DFT results

* orthorhombic carbon (space group Fmmm): rVV10 cell volume per atom 9 A^3/atom [measured: volume 8.74 Å³/atom (diffraction)]
* TaNbN2 (space group Amm2): r2SCAN cell volume per atom 11 A^3/atom
* orthorhombic Nb2AsP (space group Imm2): MACE-MPA-0 (machine-learned potential) cell volume per atom 17 A^3/atom
* MoAu5 (space group P-3m1): PBE cell volume per atom 18 A^3/atom
* zinc-blende SiGe (space group F-43m): GFN1-xTB (tight binding) cell volume per atom 23 A^3/atom
* TiP-type HfAs: PBEsol cell volume per atom 19 A^3/atom
* monoclinic Mn2FeCo2Ni7 (space group Pm): MEAM (force field) cell volume per atom 11 A^3/atom
* ottemannite tin sesquisulfide (space group Pnma): PET-OMat-S (machine-learned potential) cell volume per atom 25 A^3/atom [measured: volume 23.34 Å³/atom (diffraction)]
* rock-salt lead sulfide: PBEsol cell volume per atom 26 A^3/atom [measured: volume 25.98 Å³/atom (200 K, diffraction)]
* orthorhombic K2NaAlP2 (space group Ibam): PBE cell volume per atom 26 A^3/atom
* hexagonal Ta3Nb2WC6 (space group P-62m): PET-OMat-S (machine-learned potential) cell volume per atom 11 A^3/atom
* rhombohedral Pb2SSe (space group R-3m): PET-OMat-S (machine-learned potential) cell volume per atom 29 A^3/atom